First-principles data

## Ru₂CuAl₆(100) surface (C2/m), 8.4-Å-thick slab
WC results
remark: doubtful: it includes the strain energy of another functional's geometry
surface formation energy: 1.74 J m⁻²

## TiNbN₂ (P6̄m2), neutral vacant Ti site (VTi), calculated in a cell of 36 atoms
DFT-PBE results
mean outward NN displacement Δr around the defect: 0.093 Å
largest atomic shift in the host crystal: 0.102 Å

## alpha-quartz SiO2 (P3221)
SevenNet-0 (machine-learned potential) results
volume per atom: 13.4 A^3/atom
observed: volume 12.55 Å³/atom (diffraction)

## bcc W(110) surface, 6.7-Å-thick slab
SCAN results
remark: doubtful: it includes the strain energy of another functional's geometry
surface formation energy: 3.65 J m⁻²
observed: W (Im-3m): mean surface energy 2.8 J/m² (crystal-vapor)

## Mg4Se3Te (Cm), (010) surface, 6.5 Å film
DFT (LDA) results
electron affinity: 3.41 eV

## HfMoC (P3m1)
DFT-PBE results
volume per atom: 14.2 A^3/atom

## ordered Sr₀.₅Ca₀.₅CuO₂ (P4/mmm), neutral vacant Cu site (VCu), 32-atom supercell, elemental reference states
DFT-PBE results
defect formation energy: 1.20 eV

## beta-LiAg(110) surface (Pm3̄m), 6.7-Å-thick slab
DFT (LDA) results
remark: doubtful: it includes the strain energy of another functional's geometry
surface formation energy: 0.82 J m⁻²